Simulation summary

Sr$_3$TeS$_2$ (Immm, No. 71), nitrogen substituting for tellurium, under the most favorable growth conditions for the defect | r2SCAN+rVV10 with HSE06 band edges | defect formation energy at the valence band maximum (q = +1): 1.51 eV | defect formation energy at the valence band maximum (q = 0): 1.74 eV | defect formation energy at the valence band maximum (q = -1): 2.88 eV
C$_{18}$H$_{20}$N$_4$NiO$_6$ (P$\bar{1}$, No. 2), ($\bar{1}$11) facet, terminated by 2 H, with 2 H and HO beneath, from the bulk band edges | r2SCAN+rVV10 | ionization energy: 4.78 eV
Ba$_3$V$_2$O$_3$S$_4$ (P6$_3$, No. 173) | r2SCAN meta-GGA | V–O nearest-neighbor distance: 1.69 Å | V–S nearest-neighbor distance: 2.21 Å | Ba–O nearest-neighbor distance: 2.71 Å
Ba$_2$LaAg$_5$S$_6$ (C2/m, No. 12), manganese substituting for lanthanum | HSE06 hybrid DFT | (0/-) level relative to the valence band maximum: 0.03 eV | (0/-) level's depth below the conduction band minimum: 2.22 eV
Mo$_2$CoB$_2$ (Immm, No. 71), (001) facet, terminated by half a layer of Mo, with CoB$_2$ beneath | r2SCAN meta-GGA | workfunction: 3.74 eV
magnesium orthotellurate (R$\bar{3}$, No. 148), magnesium-on-tellurium antisite, position 3a, x/a = 0, y/b = 0, z/c = 0 | r2SCAN with HSE06 band edges | unpaired electron count at charge -2: 2 | unpaired electron count at charge -3: 1 | unpaired electron count at charge -4: 0.00
alpha-silver(II) fluoride, (001) facet, F-terminated, with Ag beneath | r2SCAN meta-GGA | outward shift δz of outer F atoms with respect to mid-slab: -0.05 Å
Ti2Ga0.75Sn0.25C (P63/mmc), random alloy | r2SCAN meta-GGA | formation energy from the elements: -0.86 eV per atom
Ca$_4$(CN$_2$)N$_2$ (Pnma, No. 62) | r2SCAN with HSE06 band edges (remark: only lower bounds) | p-type Fermi-level pinning energy relative to the valence band maximum: 0.51 eV | depth of the n-type pinning level below E$_C$: 0.05 eV
BaSrSn (Pnma, No. 62), (101) facet, BaSn-terminated, with Ba beneath, from the bulk band edges | r2SCAN meta-GGA | CBM depth below vacuum: 2.27 eV
Na$_2$HgO$_2$ (I4/mmm, No. 139), chlorine substituting for oxygen, under the most favorable growth conditions for the defect | r2SCAN with HSE06 band edges | formation energy with the Fermi level at midgap: 1.90 eV
BaFe$_2$(P$_2$O$_7$)$_2$ (P$\bar{1}$, No. 2) | r2SCAN+U | cell volume per atom: 13.5 Å³/atom; vs experimental value: volume = 13.36 Å³/atom (295 K, diffraction)
monoclinic hafnium oxide, argon diffusing interstitially, neutral charge state | r2SCAN meta-GGA (remark: this method missed its lab check) | (1 0 0) in-plane migration barrier: 2.50 eV
aluminum nitride, complex formed by an aluminum-site vacancy and an interstitial hydrogen atom | HSE06 hybrid DFT (remark: v_Al can rearrange into a lower defect) | complex binding energy (V$_{Al}^{×}$ + H$_{i}^{•}$ ⇌ (V$_{Al}$-H$_{i}$)$^{•}$, positive if bound): 2.55 eV | complex binding energy (V$_{Al}$′ + H$_{i}^{•}$ ⇌ (V$_{Al}$-H$_{i}$)$^{×}$, positive if bound): 3.53 eV | complex binding energy (V$_{Al}$′′ + H$_{i}^{•}$ ⇌ (V$_{Al}$-H$_{i}$)′, positive if bound): 4.05 eV | complex binding energy (V$_{Al}$′′′ + H$_{i}^{•}$ ⇌ (V$_{Al}$-H$_{i}$)′′, positive if bound): 4.60 eV
MgNi4Cu (F-43m), neutral Ni vacancy, Ni-rich | r2SCAN meta-GGA | defect formation energy without geometry optimisation: 1.05 eV | ΔM$_{tot}$: 0.0 μ_B
breyite (calcium metasilicate), fluorine substituting for oxygen, 2i, frac. coords. 0.45 0.69 0.86, growth conditions minimizing the defect's E$_{form}$ | r2SCAN with HSE06 band edges | formation energy with the Fermi level at midgap: 1.32 eV
Sc$_5$Ge$_3$S (P6$_3$/mcm, No. 193), (11$\bar{2}$2) facet, Ge-terminated, with 2 Sc beneath | r2SCAN meta-GGA | workfunction: 3.72 eV
bismuth tungstate (Aea2, No. 41), migration of the oxygen vacancy, ion charge: -2, path: the easiest | r2SCAN on a learned potential's paths | barrier height for migration: 0.39 eV
full-Heusler MgPd$_2$Sb, isolated Si solute atom | r2SCAN meta-GGA (remark: it replaces Sb; with a chemical potential of -0.37 eV for the replaced atom) | dissolution energy from the elemental solute: -0.66 eV
CuTi$_2$O$_2$(PO$_4$)$_2$ (P2$_1$/c, No. 14), (10$\bar{2}$) facet, O-terminated, with O and Ti beneath, from the bulk band edges | r2SCAN meta-GGA | ionization energy: 7.06 eV
AgCu$_2$TaSe$_4$ (P$\bar{4}$2m, No. 111), selenium self-interstitial, under the most favorable growth conditions for the defect | r2SCAN+rVV10 with HSE06 band edges | defect formation energy at the valence band maximum (q = +2): 1.67 eV | defect formation energy at the valence band maximum (q = +1): 1.14 eV | defect formation energy at the valence band maximum (q = 0): 1.50 eV | defect formation energy at the valence band maximum (q = -1): 3.75 eV | defect formation energy at the valence band maximum (q = -2): 6.24 eV
YPdSi$_2$ (Pnma, No. 62), (210) facet, Pd-terminated, with Si beneath | r2SCAN meta-GGA | workfunction: 4.14 eV
α-quartz-type GaAsO4 (P3121), Mo on As's site | DD-RSH-CAM | (+/0) level relative to the valence band maximum: 5.60 eV | (+/0) level's depth below the conduction band minimum: 2.35 eV | (0/-) level relative to the valence band maximum: 7.40 eV | (0/-) level's depth below the conduction band minimum: 0.55 eV
MgSnAsP (I212121), Sb on Sn's site | r2SCAN+rVV10 with HSE06 band edges | zero-phonon line (ZPL) for hole capture at q = 0: 1.32 eV | lattice relaxation energy for hole capture by the 0 charge state: 0.22 eV | average phonon energy for hole capture in charge state 0: 29 meV | lower limit of the Huang-Rhys parameter for hole capture at q = 0: 7.5 | classical hole capture barrier from the configuration coordinate diagram (initial charge 0): 1.40 eV | vertical emission energy for radiative hole capture by the 0 state: 1.11 eV